Crystal  Functional  Lattice parameter along the a axis [Å]  b [Å]  c-axis length [Å]  observed
C49 zirconium disilicide  vdW-DF-cx  3.687  14.675  3.665  a = 3.706, b = 14.735, c = 3.672 Å (diffraction, on the paper's own axes)